Computed values

Compound	Space group	Method	Remark	Result	measured
CeTeCl	No. 129	r2SCAN+rVV10	the magnetic order is undecided	net spin moment 0.00 Bohr magnetons per atom	-
Tb4AsTe3	I4/mmm	r2SCAN+rVV10	-	volume per atom 28.0 A^3/atom	-
K4CuF6	I4/mmm	HSE	-	ΔEf -2.56 eV per atom	-
YPtAs	No. 194	GGA-PBE	-	calculated density 9.64 g/cc; decomposition energy (negative if stable) 19 meV atom⁻¹; cohesive energy (E_coh) 5.44 eV per atom; total DOS at the Fermi energy 0.33 per eV per atom	-
RaHgPb	No. 186	r²SCAN	-	net spin moment 0.00 Bohr magnetons per atom	-
CsPbBr2Cl	No. 62	r2SCAN+rVV10	-	calculated density 4.72 g/cc; decomposition energy (negative if stable) 12 meV atom⁻¹; cohesive energy (E_coh) 3.23 eV per atom	-
Li5Ga2Al3O10	C2/m	r²SCAN	-	calculated density 4.14 g/cc; decomposition energy (negative if stable) 24 meV atom⁻¹; cohesive energy (E_coh) 5.28 eV per atom	-
iron tetrapolyvanadate	No. 2	GGA-PBEsol	-	ΔEf -2.05 eV per atom	-
U2AsN2	No. 164	r²SCAN	-	highest magnetic moment on any atom 1.31 μ_B; volume magnetization μ0M 0.40 T; abs((N_↑ − N_↓)/(N_↑ + N_↓)) at EF 100 %; E(lowest non-FM order) − E(FM) 19 meV per magnetic atom	ordered moment = 1.6 μB (for U, 4 K, neutron diffraction)
CuBS2	No. 26	r2SCANh	-	computed band gap Eg 2.19 eV	CuBS2 (I-42d): optical gap = 3.61 eV (at an unstated temperature, by diffuse reflectance, on a powder)
K3Fe2Cl9	C2	r2SCAN+U	-	computed band gap Eg 2.15 eV	-
crednerite CuMnO2	-	r²SCAN	-	calculated density 5.46 g/cc; cohesive energy (E_coh) 4.72 eV per atom	density = 5.34 g/cm³ (crednerite)